compound  symmetry  method  remark  result  experimental value
zinc-blende indium(III) antimonide  -  PET-OMat-S+D3(BJ) (machine-learned potential)  without LO-TO splitting  highest-frequency Γ mode without LO–TO splitting 168 cm-1  highest zone-centre phonon 179.6 cm⁻¹ (zincblende, 300 K, polarized micro-Raman)
C4HfSi3  P3m1  PBE  -  ΔHf -0.12 eV/atom  -
CoRu2Si6  Immm  PBEsol  -  cell volume per atom 13.8 Å³ per atom  -
ordered Sc0.25Al0.75N  Cm  LDA  -  cell volume per atom 11.0 Å³ per atom  -
CaF2-type platinum dialuminide  -  AM05  -  electronic DOS in a window of about ±0.2 eV centered on the Fermi energy 0.391 states/eV per atom; mean Fermi velocity ⟨vF⟩ 9.952 10⁵ m/s; G_Hill 41.33 GPa; E_Hill 112.9 GPa; elastic modulus C11 186.3 GPa; elastic modulus C12 117.0 GPa  -
TiNbH4  R-3m  PET-OMat-S (machine-learned potential)  -  softest optical mode frequency at q = 0 (negative if unstable) 162.3 cm-1  -
Nb2AsP  Cm  PBEsol  -  cell volume per atom 16.4 Å³ per atom  -
Pb3Mo2O7  I4/mmm  PBE  doubtful: it includes the strain energy of another functional's geometry  ΔHf -1.44 eV/atom  -